{"compound": "Sr6Ag3Fe5O10Se4", "space_group": "C222", "method": "r2SCAN", "cell volume per atom [Å³ per atom]": 16.0}
{"compound": "monoclinic CePbLiSe₃", "space_group": "P2₁/m", "method": "r2SCAN+rVV10", "cell volume per atom [Å³ per atom]": 26.7}
{"compound": "monoclinic ScCuSrS₃", "space_group": "C2/m", "method": "r2SCAN", "cell volume per atom [Å³ per atom]": 20.4}
{"compound": "orthorhombic SnSr₇P₆", "space_group": "Ibam", "method": "r2SCAN+rVV10", "cell volume per atom [Å³ per atom]": 31.3}
{"compound": "rhombohedral Sc₃DyLi₄Se₈", "space_group": "R3̄m", "method": "r2SCAN", "cell volume per atom [Å³ per atom]": 21.3}
{"compound": "monoclinic RuCo₂Zr₈", "space_group": "C2/m", "method": "r2SCAN", "cell volume per atom [Å³ per atom]": 19.8}
{"compound": "tetragonal Ni₄Sr₂GeP₃", "space_group": "P4mm", "method": "r2SCAN", "cell volume per atom [Å³ per atom]": 16.9}
{"compound": "orthorhombic Mn₂K₃Br₃Cl₄", "space_group": "Immm", "method": "r2SCAN+U+rVV10", "cell volume per atom [Å³ per atom]": 28.6}
{"compound": "tetragonal Tl₂RbFrCl₈", "space_group": "I4̄", "method": "r2SCAN+rVV10", "cell volume per atom [Å³ per atom]": 34.2}
{"compound": "tetragonal FeLaGe", "space_group": "P4/nmm", "method": "r2SCAN", "cell volume per atom [Å³ per atom]": 21.5}
{"compound": "tetragonal Au₂AgBa₅", "space_group": "I4/mcm", "method": "r2SCAN", "cell volume per atom [Å³ per atom]": 39.7}
{"compound": "tetragonal triiron boride", "space_group": "I4̄", "method": "r2SCAN", "cell volume per atom [Å³ per atom]": 9.9}
{"compound": "VNiRhPt", "space_group": "I-4m2", "method": "r2SCAN", "cell volume per atom [Å³ per atom]": 13.1}
{"compound": "trigonal ULi₂At₆", "space_group": "P3̄1m", "method": "r2SCAN+rVV10", "cell volume per atom [Å³ per atom]": 38.9}
{"compound": "monoclinic titanium(III) oxide", "space_group": "C2/m", "method": "r2SCAN+U", "cell volume per atom [Å³ per atom]": 9.8, "measured": "Ti2O3 (R-3c): volume 10.53 Å³/atom (diffraction)"}
{"compound": "cubic EuGeF₆", "space_group": "Fm3̄m", "method": "r2SCAN", "cell volume per atom [Å³ per atom]": 18.8}
{"compound": "tetragonal MgLaSiH", "space_group": "P4/nmm", "method": "r2SCAN", "cell volume per atom [Å³ per atom]": 18.7}
{"compound": "Mg2AuZn", "space_group": "Fm-3m", "method": "r2SCAN", "cell volume per atom [Å³ per atom]": 17.3}
{"compound": "monoclinic Pd₅TeSe₈", "space_group": "Cm", "method": "r2SCAN", "cell volume per atom [Å³ per atom]": 22.0}
{"compound": "orthorhombic In₂Ru₂Y₅", "space_group": "Cmce", "method": "r2SCAN", "cell volume per atom [Å³ per atom]": 25.7}
{"compound": "tetragonal PdRh₂CaB", "space_group": "P4/mmm", "method": "r2SCAN", "cell volume per atom [Å³ per atom]": 14.8}
{"compound": "orthorhombic UPtKS₃", "space_group": "Cmcm", "method": "r2SCAN", "cell volume per atom [Å³ per atom]": 23.6}
{"compound": "tetragonal Pt₃NiLa₂Sb₄", "space_group": "P4̄m2", "method": "r2SCAN", "cell volume per atom [Å³ per atom]": 22.5}
{"compound": "Sr4Ca4Mn7TiO24", "space_group": "Cm", "method": "r2SCAN+U", "cell volume per atom [Å³ per atom]": 10.8}
{"compound": "triclinic C₁₂H₈ClFN₄O₇", "space_group": "P1̄", "method": "r2SCAN+rVV10", "cell volume per atom [Å³ per atom]": 10.3}
{"compound": "cubic AgBa₂LiH₆", "space_group": "Fm3̄m", "method": "r2SCAN", "cell volume per atom [Å³ per atom]": 13.5}
{"compound": "tetragonal MnBa₂Te₂F₂", "space_group": "P4̄m2", "method": "r2SCAN+rVV10", "cell volume per atom [Å³ per atom]": 27.0}
{"compound": "orthorhombic Y₃La₅", "space_group": "Pmmm", "method": "r2SCAN", "cell volume per atom [Å³ per atom]": 36.3}
{"compound": "monoclinic Tl₂F₅", "space_group": "C2/c", "method": "r2SCAN", "cell volume per atom [Å³ per atom]": 13.9}
{"compound": "NiHfSnS3", "space_group": "Cmcm", "method": "r2SCAN+rVV10", "cell volume per atom [Å³ per atom]": 19.4}
{"compound": "RbAgTmCl5", "space_group": "C2/c", "method": "r2SCAN+rVV10", "cell volume per atom [Å³ per atom]": 29.0}
{"compound": "tetragonal CdRh₂La₂", "space_group": "P4/mbm", "method": "r2SCAN", "cell volume per atom [Å³ per atom]": 23.3}